WC run on BeZnGe2As4 (I-4, tetragonal) finished: hole mass (harmonic mean over directions) = 0.114 m_e
HISS run on InGa2 (C2/m, monoclinic) finished: density of states within about 0.4 eV of the Fermi level = 0.360 states/eV per atom
MS2 run on Ti5Fe (P4/mmm, tetragonal) (remark: doubtful: it includes the strain energy of another functional's geometry) finished: formation energy = -0.11 eV per atom
PBEsol run on W3Cr (Fm-3m, cubic) (remark: without LO-TO splitting) finished: highest zone-center phonon frequency = 253 cm⁻¹
PBEsol run on CaYAgS3 (C2/m, monoclinic) finished: elastic Debye temperature = 319.2 K
PBEsol run on KRbLi2ZrTe4 (P2, monoclinic) finished: volume = 33.9 Å³ per atom
HSE06 run on BaSi2 (P6/mmm, hexagonal), ε_biax = -2% in the (11-20) plane finished: lowest optical phonon at the zone centre (negative if imaginary) = -90.19 cm⁻¹
rev-vdW-DF2 run on Sr3Hf2TiPt6 (Cmmm, orthorhombic) (remark: doubtful: it includes the strain energy of another functional's geometry) finished: formation energy = -0.90 eV per atom
PET-OMat-S (machine-learned potential) run on MgF2 (Pa-3), at 2 GPa finished: volume = 10.3 Å³ per atom [measured: MgF2 (P42/mnm) at ambient pressure: volume = 10.73 Å³/atom (diffraction)]
rigid-ion Morse (force field) run on BaZnO2 (P3_121, trigonal), -2% uniaxial strain parallel to [1-100] (remark: without LO-TO splitting) finished: highest zone-center phonon frequency = 729 cm⁻¹
HISS run on InHCl (I4/mmm, tetragonal) finished: theoretical band gap = 3.76 eV
TPSS run on Ba2PdCu (R3m, rhombohedral) finished: density of states within about 0.2 eV of the Fermi level = 0.900 states/eV per atom
MACE-MPA-0 (machine-learned potential) run on CsLiH2 (R3m) finished: lowest optical phonon at the zone centre (negative if imaginary) = -43.70 cm⁻¹
mBEEF run on ScAlB4 (P6/mmm, hexagonal), superlattice with 1/1 periodicity finished: formation energy = -0.45 eV per atom
SevenNet-0 (machine-learned potential) run on GaAsO4 (I-4, tetragonal) finished: volume = 16.9 Å³ per atom [measured: GaAsO4 (P3121): volume = 13.61 Å³/atom (173 K, diffraction)]
r2SCAN run on Nb5RuCN5 (P3m1, trigonal) finished: volume = 10.9 Å³ per atom
r2SCAN run on RbAuSeTe2 (C2/c, monoclinic) (remark: doubtful) finished: mean electronic relative permittivity = 9.017, long-wavelength refractive index (mean over directions) = 3.003
WC run on Pb2CdS3 (Immm) finished: theoretical band gap = 0.53 eV
PBEsol0 run on LiZn2ScSe4 (I-42m, tetragonal), under 0.5 GPa pressure finished: lowest optical phonon at the zone centre (negative if imaginary) = 67.52 cm⁻¹
vdW-DF3-opt1 run on Cu2ZrP2 (P-3m1, trigonal) finished: density of states within about 0.2 eV of the Fermi level = 0.148 states/eV per atom
HSE06 run on B2 VRu (Pm-3m), +3% uniaxial strain along [111] finished: density of states within about 0.2 eV of the Fermi level = 1.183 states/eV per atom, mean Fermi velocity = 4.019 10⁵ m/s, energy relative to the unstrained cell = 5.339 meV/atom, uniaxial stress, positive in tension = 5.627 GPa
r2SCAN run on RuCuAl2 (Fm-3m, cubic) finished: resistivity at 300 K = 10.2 μΩ cm
PBEsol run on KTiF5 (Immm), on the lattice of KZrF5 finished: lowest optical phonon at the zone centre (negative if imaginary) = -256.6 cm⁻¹, mean electronic relative permittivity = 2.017, long-wavelength refractive index (mean over directions) = 1.420
PBEsol run on VPd2 (Immm), -0.8% uniaxial strain along [001] finished: density of states within about 0.2 eV of the Fermi level = 0.821 states/eV per atom, mean Fermi velocity = 4.055 10⁵ m/s, energy relative to the unstrained cell = 0.620 meV/atom, uniaxial stress, positive in tension = -1.795 GPa
r2SCAN run on ZnIn2Se4 (P-42m, tetragonal) finished: volume = 27.4 Å³ per atom [measured: ZnIn2Se4 (I-4): volume = 26.60 Å³/atom (diffraction)]
HSE06 run on KSe8 (I-4m2, tetragonal) finished: density of states within about 0.2 eV of the Fermi level = 0.323 states/eV per atom
LDA run on Be3CdSe2Te2 (C2) (remark: doubtful: it includes the strain energy of another functional's geometry) finished: energy of mixing from Be2SeTe and Cd2SeTe in the I-42d structure = 37.86 meV/atom
PBEsol run on Ba4Zn2As3P (Cm, monoclinic) finished: transverse speed of sound in a polycrystal = 1.985 km/s, elastic Debye temperature = 214.4 K
sX-LDA run on PdTeSe (P3m1, trigonal) finished: theoretical band gap = 0.00 eV
PET-OMat-S (machine-learned potential) run on AgCuAl2 (R3m, rhombohedral) (remark: without LO-TO splitting) finished: highest zone-center phonon frequency = 294 cm⁻¹
PBEsol run on InN (P-6m2, hexagonal) (remark: without LO-TO splitting) finished: highest zone-center phonon frequency = 296 cm⁻¹ [measured: InN (F-43m): highest zone-centre phonon = 457 cm⁻¹ (film, Raman scattering)]
r²SCAN+rVV10 run on TaNiSi (F-43m), +1% biaxial strain in the (001) plane finished: volume = 14.9 Å³ per atom